IrNbSi (P-62m, no. 189); PBEsol; mean atomic volume: 14.7 Å3/atom [measured: IrNbSi (Pnma): volume = 14.76 Å³/atom (diffraction)]
NiAs-type MgTe, uniaxial strain ε = -0.5% along [1-100]; HSE06+BSE; BSE refractive index at 589 nm: 3.390